Simulation summary

Compound; Space group; System; Method; Calculated E_gap [eV]; lab value
CsRb2ReO4; P-42c; -; B1WC; 3.3; -
Al3Sc2In2N7; I4/mmm, No. 139; -; HSE06; 1.7; -
BiSbSe2Te; R-3m, No. 166; -; HSE06+D3; 1.1; BiSbSe2Te (alloy, R-3m): band gap = 0.16 eV (300 K, onset of infrared transmittance)
HfVCoSi2; I-4m2, No. 119; lattice parameters set to HfZrCoSi2 values; r²SCAN; 0.0; -